DFT-r2SCAN run on wurtzite-kesterite Cu2ZnSiS4 finished: ρ = 4.04 g/cm³, formation energy ΔE_cp relative to the most competing phases = -17 meV/atom, E_coh = 3.89 eV/atom; vs experiment: Cu2ZnSiS4 (orthorhombic wurtz-stannite, Pmn21): density 3.94 g/cm³ (observed)
r2SCAN+rVV10 run on Pb2ZrSe4 in Pbam finished: bulk modulus K = 35 GPa
r2SCAN+U+rVV10 run on NdCrO3 in Pnma finished: atomic volume = 11.4 Å^3/atom; vs experiment: volume 11.43 Å³/atom (diffraction)
DFT-r2SCAN run on LaNi3B(011) surface in #74, no spin finished: work function = 3.03 eV
DFT-r2SCAN run on stannite Cu2ZnGeSe4 finished: atomic volume = 21.8 Å^3/atom; vs experiment: volume 21.73 Å³/atom (diffraction)
DFT-r2SCAN run on Fe3Co4Ge in #123 finished: maximum local moment m_max = 3.15 Bohr magnetons, μ_0M_s = 1.99 T, absolute DOS spin polarization at E_F = 31 %, min(E_non-FM) − E_FM = 191 meV per magnetic atom
DFT-r2SCAN run on V16Se15Cl in #42 finished: ρ = 5.72 g/cm³, formation energy ΔE_cp relative to the most competing phases = 59 meV/atom, E_coh = 4.58 eV/atom
DFT-r2SCAN run on Mg4ZrN4 in #2, F interstitial defect (remark: with the framework broken) finished: single-atom fluorine binding energy in the host = 5.00 eV
DFT-r2SCAN run on Cd15Be8TaO24 in P1 finished: ΔE_f = -1.80 eV/atom
DFT-r2SCAN run on pyrochlore Ho2Ti2O7 (remark: 4f moments left out) finished: magnetic moment = 0.00 μB per atom
DFT-r2SCAN run on antiperovskite Mn3ZnN finished: ΔE_f = -0.38 eV/atom
DFT-r2SCAN run on BiMg2VO6 in #62 finished: atomic volume = 13.2 Å^3/atom
r2SCAN+rVV10 run on Ag3SbTe3 in #148 finished: modulus of rigidity = 18 GPa, Young's modulus E = 47 GPa
DFT-r2SCAN run on Zr2Ta2C3(001) surface in #12 finished: surface formation energy = 2.46 J/m²
DFT-r2SCAN run on Nd3BiO6 in #148 finished: bulk modulus K = 130 GPa
DFT-PBEsol run on Re2Al in #139 finished: ρ = 15.68 g/cm³, formation energy ΔE_cp relative to the most competing phases = -51 meV/atom, D(E_F) = 0.46 per eV per atom
DFT-HSE06 run on Sr2SnO4 in #138 finished: calculated E_gap = 4.64 eV; vs experiment: Sr2SnO4 (Cmce): optical gap 4.6 eV (roughly, at an unstated temperature, by optical absorption)
the study of a defect (r2SCAN, against HSE06's band edges) run on MgB7 in #74, Fe substitutional on B finished: defect formation energy at mid-gap under the most favorable growth conditions = 3.51 eV
DFT-r2SCAN run on SrNi5P2 in Immm, (103) surface finished: surface formation energy = 1.22 J/m²
r2SCAN+rVV10 run on AgHg2BS4(120) surface in #31 finished: surface formation energy = 0.37 J/m²
DFT-r2SCAN run on monoclinic ZrO2 in P21/c finished: r2SCAN-calculated ε_inf = 4.85; vs experiment: ZrO2 (phase not stated): electronic permittivity 4.8 (refractive index squared)
RPBE run on L12 CoNi3 in #221 (remark: on (111)) finished: zero-charge potential calculated with the RPBE functional = 0.09 V, electrochemical double layer capacitance per unit area at the RPBE level = 17.0 μF/cm²
r2SCAN+U run on ordered PbHf0.5Ti0.5O3 in #107 finished: atomic volume = 13.4 Å^3/atom
r2SCAN+U (on a learned potential's structures, which DFT didn't relax again where its forces were small, with any size correction from that potential's own relaxations) run on MgWF6 in #148 finished: F vacancy migration barrier along the lowest-energy path = 0.27 eV